DFT results

CsTaAs2O8 (space group C2/m) ((010) biaxial strain, ε = -0.5%) was studied in LC-ωPBE, where its calculated E_g^dir equals 10.78 eV. When unstrained Cu2HgSnSe4 (tetragonal, I-42m) is measured, the band gap is 0.17 eV. Within HSE06, stannite Cu2HgSnSe4 (space group I-42m) (+2.4% biaxial strain in the (001) plane, other dimensions held) is found to have a calculated E_g^dir of 0.201 eV. Within MS1, InAl5P2As4 (space group P3m1) (pressurized to 1 GPa) is found to have a calculated E_g^dir of 1.709 eV. Cs2KRhCl6 (space group Fm-3m) was studied in HSE06, where its calculated E_g^dir equals 3.448 eV and its median optical transition energy equals 11.36 eV. CaPbTl2Se2Cl2 (space group R3m) was studied in HSE06, where its calculated E_g^dir equals 2.018 eV. AuGaSe2 (space group Ibam) was studied in mTASK, where its calculated E_g^dir equals 1.617 eV. Within HSE06+D3(BJ), C4H4N8 (space group P21/c) is found to have a calculated E_g^dir of 3.392 eV. Within MS0, Ta2SnO6 (space group C2/c) (-1% uniaxial strain along [010]) is found to have a calculated E_g^dir of 2.347 eV. Within HSE06+D3, SnPtS4 (space group P-3m1) is found to have a calculated E_g^dir of 2.056 eV. Sr4MgZnSb4 (space group Cm) ((001) biaxial strain, ε = -1.5%) was studied in evGW0@r2SCAN, where its calculated E_g^dir equals 1.548 eV. pyrite-type GeN2 (space group Pa-3) (-2% uniaxial strain along [111]) was studied in GW (G0W0 from r2SCAN), where its calculated E_g^dir equals 4.839 eV and its median optical transition energy equals 10.40 eV. Within HISS+SOC, Cu2HgGeSeS2Te (space group Cm) is found to have a calculated E_g^dir of 1.014 eV. Within r2SCAN, CsLuCdSe3 (space group Cmcm) is found to have a calculated E_g^dir of 2.668 eV. Within HSE06+D3, C16H22Br6F2N2Pb (space group P-1) is found to have a calculated E_g^dir of 2.153 eV. A sheet of InSbSiTe4 (on the lattice of InSbGeTe4) was studied in HSE06@PBE, where its calculated E_g^dir equals 0.686 eV. Within r2SCAN+D3(BJ), hafnium triselenide (space group Cmcm) (+1% biaxial strain in (010), no Poisson relaxation) is found to have a calculated E_g^dir of 0.902 eV. AgPbOBr (space group P4/nmm) (pressurized to 4 GPa) was studied in mTASK, where its calculated E_g^dir equals 1.835 eV. Na2CN2 (space group C2/m) (-1% biaxial strain in the (001) plane) was studied in HSE06 (remark: doubtful: the differences between the cells may be largely numerical noise or rounding), where its calculated E_g^dir equals 4.427 eV. Li2AgF3 (space group P-3m1) (pressurized to 4.5 GPa) was studied in HSE06, where its calculated E_g^dir equals 4.396 eV, its harmonic mean of the directional hole effective masses equals 2.542 m_e and its median optical transition energy equals 13.72 eV. Within PBEsol+D3(BJ), Cd4SeTeS2 (space group Amm2) is found to have a calculated E_g^dir of 0.222 eV. In experiments on InAgO2 (R-3m), the smallest direct gap is 3.0 eV (3-layer polytype, powder, diffuse reflectance). 3R-InAgO2 was studied in SCAN, where its calculated E_g^dir equals 1.448 eV. SiN (space group Pnnm) was studied in r2SCAN, where its calculated E_g^dir equals 2.708 eV. Na2LiAg3C6 (space group R32) was studied in LAK, where its calculated E_g^dir equals 2.747 eV. α-Bi2SeO5 (space group Aem2) (+5.4% shear strain between [001] and [100]) was studied in rSCAN, where its calculated E_g^dir equals 3.414 eV. Within r2SCAN+D3(BJ), WMoSSe3 (space group Pm) (uniaxially strained by +0.8% along [010]) is found to have a calculated E_g^dir of 1.402 eV. C20H10F8O4 (space group P-1) was studied in DD-PBE0, where its calculated E_g^dir equals 4.973 eV. Within Hartree-Fock, Ba3ZrTi2O9 (space group Amm2) is found to have a calculated E_g^dir of 12.44 eV. CuAuAl2S4 (space group I-4) (pressurized to 2 GPa) was studied in PBE0, where its calculated E_g^dir equals 3.338 eV. B4P3Bi (space group Amm2) was studied in r2SCAN (remark: doubtful: the gap is so narrow that the bands may be crossed or inverted), where its calculated E_g^dir equals 0.367 eV. InAl4Sb5 (space group Imm2) was studied in GW (G0W0 from r2SCAN), where its calculated E_g^dir equals 1.747 eV. Cs3VTe4 (space group I-43m) was studied in GW (G0W0 from r2SCAN), where its calculated E_g^dir equals 2.553 eV. Within rVV10, C14H14N4O6 (space group P-1) (at 3 GPa) is found to have a calculated E_g^dir of 1.925 eV.